Calculated properties

Ta7Nb8PbC16 (tantalum niobium lead carbide) (P-1) was studied in r2SCAN, where its mean atomic volume equals 11.5 Å³/atom.
Within PBEsol, Ba7ZrTa16O48 (P1) is found to have a mean atomic volume of 15.3 Å³/atom.
MoRhP (molybdenum rhodium phosphide) (Pnma) was studied in r2SCAN, where its mean atomic volume equals 13.6 Å³/atom.
Cu16Cd8Si7CSe24S8 (Cm) was studied in r2SCANh, where its mean atomic volume equals 21.2 Å³/atom.
Bi24RhAs7S48 (P1) was studied in r2SCAN+rVV10, where its mean atomic volume equals 25.2 Å³/atom.
hexagonal Sb2Te (P-3m1) was studied in r2SCAN+rVV10, where its mean atomic volume equals 31.8 Å³/atom.
Y9In3N2 (P-3m1) was studied in r2SCAN, where its mean atomic volume equals 24.3 Å³/atom.
Within r2SCAN+rVV10, Ag2HgGeTe4 (I-4) is found to have a mean atomic volume of 31.7 Å³/atom.
Sr3Ag4Al4 (Immm) was studied in r2SCAN, where its mean atomic volume equals 25.1 Å³/atom.
Nd6DySe8 (Fm-3m) was studied in r2SCAN+rVV10, where its mean atomic volume equals 27.6 Å³/atom.
Within r2SCAN+U, dolomite CaMg(CO3)2 (R-3) is found to have a mean atomic volume of 10.7 Å³/atom. In experiments on it, the volume is 10.69 Å³/atom (diffraction).
Within r2SCAN, NaCl-type YTe is found to have a mean atomic volume of 29.3 Å³/atom. When YTe (Fm-3m) is measured, the volume is 28.30 Å³/atom (diffraction).
Within r2SCAN+rVV10, Ba4Al3Si5 (barium aluminum silicide) (P-6m2) is found to have a mean atomic volume of 27.0 Å³/atom.
SrCuF4 (strontium copper fluoride) (I4/mcm) was studied in r2SCAN+U+rVV10, where its mean atomic volume equals 13.9 Å³/atom. In the lab, SrCuF4 (I4/mcm) shows a volume of 14.16 Å³/atom (diffraction).
Within r2SCAN, melilite-type Dy2Be2GeO7 is found to have a mean atomic volume of 10.9 Å³/atom. Experiment gives it a volume of 11.06 Å³/atom (diffraction).
Within r2SCAN, intermetallic SrIn3 (P63/mmc) is found to have a mean atomic volume of 28.9 Å³/atom.
intermetallic Tb2MgNi2Cd2 (Cmmm) was studied in r2SCAN, where its mean atomic volume equals 20.6 Å³/atom.
Th4C3 (thorium carbide) (R-3m) was studied in r2SCAN+D4, where its mean atomic volume equals 21.8 Å³/atom.
Within r2SCAN, Sr5In2Al3Sn (P-6m2) is found to have a mean atomic volume of 30.0 Å³/atom.
Within r2SCAN+U, Sr4Cu2O7 (strontium copper oxide) (C2/m) is found to have a mean atomic volume of 13.8 Å³/atom.
Within r2SCAN, LaMg3Rh (P21/m) is found to have a mean atomic volume of 23.3 Å³/atom.
Within r2SCAN, CuSn8Ge15O48 (P1) is found to have a mean atomic volume of 13.3 Å³/atom.
Within r2SCAN+rVV10, Pd4Te3Br4 (P-1) is found to have a mean atomic volume of 26.9 Å³/atom.
Within r2SCAN+rVV10, Ba6Al2O8(O2) (I4/m) is found to have a mean atomic volume of 17.2 Å³/atom.